tetragonal Cu4Be10AuGa5S20 [#82] / DFT-r2SCAN / bulk modulus: 92 GPa
monoclinic Cu3AgP8 [#4] / DFT-PBEsol / bulk modulus: 98 GPa
monoclinic MgV3O7 [#8] / r2SCAN+U / bulk modulus: 88 GPa
orthorhombic Ca3Al2Ge2 [#71] / DFT-r2SCAN / bulk modulus: 51 GPa
tetragonal cerium dicarbide, spin polarisation off / DFT-r2SCAN / bulk modulus: 108 GPa
cubic ZrRuPo [#216] / DFT-r2SCAN / bulk modulus: 136 GPa
trigonal KFe(SeO3)2 [#164] / r2SCAN+U / bulk modulus: 49 GPa
tetragonal Re2GaGe2Si [#99] / DFT-r2SCAN / bulk modulus: 206 GPa
MgNiP [F-43m] / DFT-r2SCAN / bulk modulus: 117 GPa
Al2VSe2S2 [P-3m1] / r2SCAN+rVV10 / bulk modulus: 42 GPa
SmAcBe2O5 [P21/c] / DFT-r2SCAN / bulk modulus: 142 GPa
monoclinic nickel(III) oxide [#12] / r2SCAN+U / bulk modulus: 120 GPa
cubic Hf3TiPt4Sn4 [#215] / DFT-r2SCAN / bulk modulus: 152 GPa
cubic VW [#221] / DFT-r2SCAN / bulk modulus: 259 GPa
hexagonal Mo2Si3As3SeS3 [#174] / r2SCAN+D4 / bulk modulus: 41 GPa
trigonal YInN2 [#156] / DFT-r2SCAN / bulk modulus: 139 GPa
Al4B6O15 [R3] / DFT-r2SCAN / bulk modulus: 113 GPa
cubic TaWMo2 [#225] / DFT-r2SCAN / bulk modulus: 271 GPa
triclinic Na2ZnGa3F12 [#2] / DFT-r2SCAN / bulk modulus: 63 GPa
EuTa2O6 [Pnma] / DFT-r2SCAN / bulk modulus: 145 GPa
orthorhombic Be2Al2O5 [#20] / DFT-r2SCAN / bulk modulus: 215 GPa
triclinic Al19CrO30 [#1] / r2SCAN+U / bulk modulus: 255 GPa
millerite (nickel(II) sulfide) / DFT-r2SCAN / bulk modulus: 75 GPa; vs measured: bulk modulus = 111 GPa (single crystal, single-crystal X-ray diffraction to 34.7 GPa)
rhombohedral Rb10Ag3O4 [#166] / r2SCAN+rVV10 / bulk modulus: 21 GPa
cubic Ba4Al6O13 [#217] / DFT-r2SCAN / bulk modulus: 87 GPa
monoclinic Cd2ZnI6 [#14] / DFT-r2SCAN / bulk modulus: 10 GPa
Bi2O2ICl2 [P-1] / r2SCAN+rVV10 / bulk modulus: 28 GPa
rhombohedral ZnInGa3ON4 [#160] / r2SCAN+rVV10 / bulk modulus: 174 GPa
monoclinic Ba2Sr2AsPH2 [#4] / r2SCAN+rVV10 / bulk modulus: 33 GPa
TlHg3Cd3SnSb3Se12 [R3] / r2SCAN+rVV10 / bulk modulus: 22 GPa
PtS [P42/mmc] / r2SCAN+rVV10 / bulk modulus: 150 GPa
tetragonal AuAlO2 [#131] / r2SCAN+rVV10 / bulk modulus: 139 GPa